- cubic Laves phase PuIr2, Zr_Pu, 1 in every 8 substituted: SevenNet-l3i5 (machine-learned potential) ΔE_sub -0.20 eV
- triclinic KCr3O8 [P-1], neutral V_Cr (4-fold site), calculated in a cell of 36 atoms: EV93 calculated E_LUMO − E_HOMO 0.124 eV
- hexagonal rubidium nickel tribromide (RbNiBr3) [P63/mmc], neutral V_Ni, 30-atom cell, chemical potentials of the pure elements: SCAN+rVV10 (remark: not the ground state; doubtful: it includes the strain energy of another functional's geometry) ΔE_f 3.25 eV
- Au5In [P2/m], (110) surface, 11.4 Å film: WC (remark: doubtful: the cells may differ in a second way, such as a distortion that only some of them made, so their differences needn't come from the stated change) density of electronic states g(E) within roughly 0.2 eV on either side of the Fermi level 0.252 states/eV per atom
- hexagonal Mg2Sc3Ni3 [P63/mcm], neutral Sc_Mg, calculated in a cell of 32 atoms: PBEsol density of electronic states g(E) within roughly 0.4 eV on either side of the Fermi level 0.826 states/eV per atom
- InGa2P3 [Pmn21], Ge substituting for P (next to 1 Ga and 3 In), 1 in 12: OFR2 calculated widest band gap in the vicinity of the Fermi level 0.565 eV, calculated E_LUMO − E_HOMO 0.000 eV
- Rh5CoAl4 [P4/mmm], (110) surface, 4.2 Å film: r2SCAN work function φ 4.78 eV
- trigonal Sn3GeS3Se5 [P3m1], Cr_Sn (site 2 of 3), 1 in every 12 substituted: HSE06 (remark: doubtful: it includes the strain energy of another functional's geometry) ΔE_sub -0.31 eV
- monoclinic In4GaP4Sb [Cm], O_P (site 2 of 4), 1 in every 12 substituted: r2SCAN+D3(BJ) ΔE_sub -0.76 eV
- orthorhombic RhPtGe2 [Pmn21]: PBEsol density of electronic states g(E) within roughly 0.4 eV on either side of the Fermi level 0.236 states/eV per atom
- InSnBi, (100)-oriented slab, thickness of about 9 Å, with substitution of the outermost In by Tl: GAM work function φ 3.77 eV
- TaMo10 [C2/m]: r2SCAN V/N 15.8 Å³ per atom
- ScRhCuAl [F-43m], (110) surface, 10.9 Å film: r2SCAN work function φ 3.95 eV
- monoclinic calcium tungstate (CaWO4) [P2/c], (010) facet, 11.5 Å thin film: revTPSS CBM depth below vacuum 3.24 eV
- CdAl2S3Se [P1], neutral Cd-on-Al antisite (site 1 of 2), 35-atom cell: vdW-DF-C09 net spin magnetic moment per cell 1 μB, maximum local spin moment 0.202 μB
- ZrTa2WC4, (11-20) film, about 8 Å thick, with Nb for the outermost Ta: HSE06 work function φ 3.70 eV
- cubic SrCaRuH6 [F-43m]: PBEsol mean electronic dielectric constant ε_∞ 4.659, mean long-wavelength refractive index 2.159, linear birefringence (e-ray index minus o-ray index) 0.000
- monoclinic Cu2In2SiS6 [Cc]: HLE16 calculated widest band gap in the vicinity of the Fermi level 1.573 eV, calculated E_LUMO − E_HOMO 1.573 eV
- tetragonal Zr2Ni2Au [P4/mbm]: vdW-DF-cx calculated E_gap 0.00 eV
- Co, (0001) film, about 10 Å thick, with Ir for the outermost Co: HSE06 net magnetization 1.20 μB per atom
- cubic ScTaRuFe [F-43m]: LDA density of electronic states g(E) within roughly 0.2 eV on either side of the Fermi level 0.278 states/eV per atom
- Fe3Sn [Fm-3m], Zn substituting for Fe (next to 4 Fe and 4 Sn), 8.33% Zn: PBEsol a 5.969 Å, average of the 8 shortest interatomic distances from the doping site 2.627 Å, volume change per atom 2.082 %
- orthorhombic CoCuPt2NiAl5 [Amm2]: LDA density of electronic states g(E) within roughly 0.4 eV on either side of the Fermi level 0.420 states/eV per atom, maximum local spin moment 0.094 μB
- (110) orthorhombic BeCdSe2 surface [Pmc21], 13.5 Å thin film: HSE06 specific surface energy 0.27 J/m^2
- cubic CaPtPdIn [F-43m]: r2SCAN V/N 18.9 Å³ per atom
- Ti3VO8 [Immm], neutral O interstitial, 36-atom cell: r2SCAN density of electronic states g(E) within roughly 0.4 eV on either side of the Fermi level 0.119 states/eV per atom, degree of spin polarisation around E_F 26.23 %, net spin magnetic moment per cell 1 μB, maximum local spin moment 0.892 μB
- P4Se3S3 [P21]: r2SCAN+D3(BJ) enthalpy of mixing ΔH_mix from the P21/c end members P2S3 and P2Se3 3.027 meV per atom
- tetragonal Sc2CoNiGa10 [P4/mmm], neutral C_i, calculated in a cell of 28 atoms: LDA density of electronic states g(E) within roughly 0.4 eV on either side of the Fermi level 0.349 states/eV per atom
- monoclinic WAl4 [Cm]: HSE06 density of electronic states g(E) within roughly 0.4 eV on either side of the Fermi level 0.252 states/eV per atom
- SnGe3 [Pmm2]: PBEsol density of electronic states g(E) within roughly 0.4 eV on either side of the Fermi level 0.121 states/eV per atom
- hexagonal La5Sn3Cl [P63/mcm]: r2SCAN a 9.665 Å, unit-cell parameter c 6.954 Å; vs observed: a = 9.603 Å
- rhombohedral NbSn2S6 [R-3], neutral Sn_Nb, calculated in a cell of 36 atoms: r2SCAN+D3(BJ) average displacement of first-nearest-neighbor atoms away from the defect site 0.087 Å, largest displacement of a host atom 0.089 Å